formula; space group; system; experiment; functional; result
FeCrO₄; -; atomically thin sheet, -1.5% in-plane uniaxial strain perpendicular to the shortest lattice vector; -; PBE; work function φ 7.03 eV
Ba₄SrZr₅O₁₅; #65; -; -; r2SCAN; enthalpy of formation -3.59 eV atom⁻¹
wurtzite MgTe; #186; (0001) in-plane biaxial strain of -1.2%; unstrained MgTe (P63mc): volume 32.42 Å³/atom (diffraction); r²SCAN+D3(BJ); average volume per atom 32.7 Å3/atom
ZrTi₂GeO₈; #3; uniaxial strain ∥ [010]: +1.5%; -; PBEsol; me* 1.04 m0
LuAlN₂; #141; lattice parameters set to YAlN₂ values; -; HSE06@PBE; calculated minimum direct band gap 2.436 eV
Mo₂SeS₃; -; atomically thin sheet; -; PBE; me* 0.50 m0
Au₃Ag₄In₅; #8; (010) in-plane biaxial strain of -1.5%; -; r2SCAN; calculated Eg 0.00 eV
La2InGaO6; R3; -; -; PBEsol; me* 0.44 m0
WMoSe2Te2; Cm; -1.2% uniaxial strain along [010]; -; LDA; me* 0.50 m0
W₂S₃Se; #187; P6̄m2 configuration, 20% heteroatomic pairs; -; MACE-MPA-0+D3(BJ) (machine-learned potential); total-energy difference E − E(ordered P3m1) 1.306 meV/atom
PdHgP₄; #7; -; -; PET-MAD-S 1.6 (machine-learned potential); "Voigt–Reuss–Hill shear modulus 27.80 GPa; polycrystalline Young's modulus (Hill) 74.38 GPa; νH 0.338; polycrystalline longitudinal sound velocity 4.193 km s⁻¹; transverse acoustic velocity vT in polycrystalline form 2.075 km s⁻¹; Debye temperature ΘD from the average sound velocity 262.3 K"
Ga₂AlN₃; #8; +1.5% (001) biaxial strain, out-of-plane dimension fixed; Ga2AlN3 (alloy, P63mc): band gap 4.09 eV (film, photoluminescence peak); HSE06@PBE; calculated minimum direct band gap 3.626 eV